When ferroelectric LiNbO$_3$ is calculated with PBEsol, the lattice constant a is 5.133 Å, the cell length c is 13.81 Å, the crystal density is 4.674 g cm⁻³, the mean nearest-neighbor separation is 1.917 Å and the Li–neighbour distance averaged over the 6 closest atoms is 2.144 Å. Measurements on it find a = 5.149, c = 13.862 Å (ferroelectric rhombohedral, hexagonal setting, X-ray powder diffraction) and a density of 4.64 g/cm³ (298 K).

We ran PBEsol on Ta$_{\mathrm{V}}$ in cubic V-Ru-Fe compound VRu$_2$Fe in No. 225 (25% Ta) and found that its lattice constant a is 5.960 Å, its average distance from the dopant site to its 8 nearest neighbors is 2.623 Å and its ΔV/V (per-atom volumes) is 2.682 %.

When Al3InP4 in P-43m is calculated with PBEsol, the lattice constant a is 5.569 Å.

We ran PBEsol on hexagonal LaRu$_3$GeSi in No. 188 and found that its lattice constant a is 5.601 Å and its cell length c is 7.378 Å.

We ran r²SCAN on Pb$_{\mathrm{Zr}}$ in cubic ordered Zr$_{0.25}$Ti$_{0.75}$N in No. 221 (1 in 4) and found that its lattice constant a is 4.379 Å, its average distance from the dopant site to its 6 nearest neighbors is 2.237 Å and its ΔV/V (per-atom volumes) is 2.094 %.

When tetragonal SiS2 in I-42d is calculated with PBEsol, the lattice constant a is 5.490 Å, the cell length c is 8.624 Å, the crystal density is 2.357 g cm⁻³, the mean nearest-neighbor separation is 2.144 Å and the S–neighbour distance averaged over the 2 closest atoms is 2.144 Å. When SiS2 (I-42d) is measured, a = 5.42, c = 8.718 Å (diffraction). When SiS2 (orthorhombic, Ibam) is measured, the density is 2.02 g/cm³.

When PbCl2-type BaI$_2$ is calculated with PBEsol, the lattice constant a is 8.785 Å, the lattice constant b is 5.244 Å, the cell length c is 10.61 Å, the crystal density is 5.316 g cm⁻³, the mean nearest-neighbor separation is 3.478 Å and the minimum atomic pair distance r$_{min}$ is 3.418 Å. In the lab, it shows a = 8.922, b = 5.304, c = 10.695 Å (quoted from Brackett et al., on the paper's own axes) and a density of 5.1 g/cm³ (298 K).

We ran PBE on PtCuAl3 in P3m1 and found that its lattice constant a is 4.235 Å, its cell length c is 5.073 Å, its crystal density is 7.156 g cm⁻³, its mean nearest-neighbor separation is 2.492 Å and its minimum atomic pair distance r$_{min}$ is 2.457 Å.

We ran PBE on cubic scandium manganese selenide (Sc$_2$MnSe$_4$) in No. 227 and found that its lattice constant a is 11.15 Å. Experimentally, it has a = 11.11 Å (spinel).

When orthorhombic ordered Ge$_{0.5}$Si$_{0.5}$O$_2$ in No. 65 (under +1% of biaxial strain in the (001) plane ({001} on the underlying tetragonal axes)) is calculated with PBEsol, the lattice constant a is 6.145 Å, the lattice constant b is 6.202 Å and the cell length c is 2.780 Å.

We ran PBE+D3(BJ) on Janus SnSSe in No. 156 and found that its lattice constant a is 3.749 Å, its cell length c is 5.898 Å, its crystal density is 5.315 g cm⁻³, its mean nearest-neighbor separation is 2.640 Å and its mean layer spacing is 5.898 Å.

We ran PBE+D3(BJ) on monoclinic Mo$_2$V$_2$Se$_3$Te$_5$ in No. 6 and found that its lattice constant a is 6.174 Å, its lattice constant b is 3.354 Å, its cell length c is 12.64 Å, its crystal density is 7.413 g cm⁻³, its mean nearest-neighbor separation is 2.612 Å and its angle β between the conventional lattice vectors a and c is 90.80 deg.

We ran PBEsol on Ta$_{\mathrm{Nb}}$ (site 1 of 3) in orthorhombic W-Nb compound WNb$_3$ in No. 47 (under -0.8% of biaxial strain in the (100) plane ({110} on the underlying cubic axes), 16.7% Ta) and found that its lattice constant a is 3.211 Å, its lattice constant b is 4.538 Å, its cell length c is 4.623 Å, its average distance from the dopant site to its 8 nearest neighbors is 2.797 Å and its ΔV/V (per-atom volumes) is -0.068 %.

When Ta$_{\mathrm{Zr}}$ (4-fold site) in tetragonal Zr$_3$GeO$_8$ in No. 121 (1 in 6) is calculated with r²SCAN, the lattice constant a is 5.014 Å, the cell length c is 10.47 Å, the average distance from the dopant site to its 4 nearest neighbors is 1.976 Å and the ΔV/V (per-atom volumes) is -0.449 %.

When Al substituting for Ge (4-fold site) in Ge5SiN8 in R-3m (1 in 10) is calculated with r²SCAN, the lattice constant a is 5.754 Å, the cell length c is 14.14 Å, the average distance from the dopant site to its 4 nearest neighbors is 1.895 Å and the ΔV/V (per-atom volumes) is 0.143 %.

We ran PBEsol on Sb substituting for W in WMoN2 in P63/mmc (12.5% Sb) and found that its lattice constant a is 2.861 Å, its cell length c is 11.47 Å, its average distance from the dopant site to its 6 nearest neighbors is 2.301 Å and its ΔV/V (per-atom volumes) is 2.269 %.